First-principles data

HSE06, corrected for spin-orbit coupling predicts that CsCdInTe3 [C2/c] has a calculated E_g of 1.76 eV. As measured, it has a band gap of 1.78 eV (monoclinic).
PBEsol predicts that RuSe2 [Pa-3] has a calculated E_g of 0.17 eV. Experiment gives it a band gap of 0.9 eV.
AM05 predicts that defect chalcopyrite HgIn₂Te₄ [I4̄, No. 82] has a calculated E_g of 0.56 eV. Experimentally, HgIn2Te4 (I-4) has a band gap of 0.86 eV (defect chalcopyrite, 298 K, structure assignment uncertain).
HSE06 predicts that α-Mn₂O₃ [Pbca, No. 61] has a calculated E_g of 2.25 eV. Experimentally, Mn2O3 (ζ, perovskite, P-1) has a band gap of 0.45 eV (direct).
HSE06 gives CuAs2O4 [P42/mbc] a calculated E_g of 3.42 eV.
G0W0@HSE06 gives orthorhombic GeS [Pnma, No. 62] (on the r2SCAN+rVV10 structure) a calculated E_g of 1.94 eV. In experiments on it, the band gap is 1.8 eV (300 K).
G0W0@r²SCAN predicts that Li₂ZnGe (lithium zinc germanide) [F4̄3m, No. 216] (on the r2SCAN structure) has a calculated E_g of 0.43 eV.
an optimally tuned hybrid with spin-orbit coupling predicts that In₂O₁₆Rb₂Te₆ [P1̄, No. 2] (on the r2SCAN structure) has a calculated E_g of 5.16 eV.
HSE06, corrected for spin-orbit coupling gives orthorhombic CsPbBr3 [Pnma] a calculated E_g of 1.57 eV.
an optimally tuned hybrid with spin-orbit coupling gives MoO₇TeZn₂ [P2₁, No. 4] (on the r2SCAN structure) a calculated E_g of 5.61 eV.
r²SCANh gives ZnO (zinc oxide) (on the r2SCAN structure) a calculated E_g of 2.14 eV. As measured, it has a band gap of 3.37 eV (wurtzite, bulk).
PBE+D3 predicts that zinc-blende GaN [F4̄3m, No. 216] has a calculated E_g of 1.67 eV. As measured, it has a band gap of 3.3 eV (zincblende, 0 K).
G0W0@PBE predicts that rhombohedral SbI3 [R-3] (on the r2SCAN+rVV10 structure) has a calculated E_g of 2.87 eV. When it is measured, the band gap is 2.2 eV.
B3LYP gives BaNd2CuO5 [P4/mbm] (remark: 4f levels left out) a calculated E_g of 3.55 eV.
revPBE+D3 gives Bi₄GeTe₇ [P3̄m1, No. 164] a calculated E_g of 0.37 eV. In the lab, it shows a band gap of 0.17 eV (layered, alternating Bi2Te3 quintuple and GeBi2Te4 septuple layers, PbBi4Te7 type, single crystal, 23 K, ARPES).
B3LYP gives EuLiPSe₄ [Ama2, No. 40] (on the r2SCAN+rVV10 structure) a calculated E_g of 1.60 eV. In experiments on it, the optical gap is 2.0 eV (at an unstated temperature).
B3LYP predicts that cubic double perovskite Ba₂MgO₆W has a calculated E_g of 4.66 eV.
evGW0 predicts that SrHfO₃ (strontium hafnium oxide) [Pnma, No. 62] (on the r2SCAN structure) has a calculated E_g of 6.81 eV. When SrHfO3 (Pnma) is measured, the band gap is 6.1 eV (film, spectroscopic ellipsometry).
GLLB-SC predicts that α-MoO₃ (on the r2SCAN+rVV10 structure) has a calculated E_g of 3.66 eV. As measured, it has a band gap of 2.9 eV (direct).
optB86b-vdW gives NaCl-type AsDy (remark: 4f levels left out) a calculated E_g of 0.00 eV.
PBE0 gives Tm₂ZnS₄ (thulium zinc sulfide) [Pnma, No. 62] (remark: 4f levels left out) a calculated E_g of 4.08 eV. Experimentally, Tm2ZnS4 (Pnma) has a band gap of 3.6 eV (olivine type).
G0W0@r²SCAN gives HgIn2S4 [Fd-3m] (on the r2SCAN structure) a calculated E_g of 1.55 eV. When it is measured, the band gap is 2.0 eV (spinel).
r2SCAN predicts that K2ZnSn2Se6 [P4/ncc] has a calculated E_g of 1.94 eV. In the lab, K2ZnSn2Se6 (tetragonal) shows a band gap of 1.71 eV.
BEEF-vdW predicts that Cs₂HgSe₂ (cesium mercury selenide) [Pbam, No. 55] has a calculated E_g of 1.77 eV. In the lab, Cs2HgSe2 (Pbam) shows an optical gap of 2.9 eV (powder, diffuse reflectance onset).
r²SCANh gives geikielite (MgO₃Ti) (on the r2SCAN structure) a calculated E_g of 4.98 eV. In experiments on MgO3Ti (R-3), the band gap is 3.7 eV (geikielite).
PBE0 predicts that NaO₆ScSe₂ [Pnma, No. 62] (on the r2SCAN structure) has a calculated E_g of 6.13 eV. When NaO6ScSe2 (Pnma) is measured, the optical gap is 5.5 eV (298 K, UV-vis diffuse reflectance).
r²SCAN+U+rVV10 predicts that scacchite (MnCl2) [R-3m] has a calculated E_g of 3.92 eV.
vdW-DF3-opt2 gives Pd3P2S8 [P-3m1] a calculated E_g of 1.41 eV. Experiment gives Pd3P2S8 (P-3m1) an optical gap of 2.2 eV (trigonal, approximate).
PBEsol-1/2 gives AsKSe₂ [Cc, No. 9] (on the r2SCAN+rVV10 structure) a calculated E_g of 2.23 eV.
r²SCAN+D4 predicts that AlI3 [P21/c] has a calculated E_g of 3.53 eV.
HLE17 predicts that K₂PdSe₁₀ (potassium palladium selenide) [Pbam, No. 55] (on the r2SCAN+rVV10 structure) has a calculated E_g of 1.07 eV.
HSEsol predicts that BrCsI₂Pb [Pnma, No. 62] has a calculated E_g of 2.25 eV.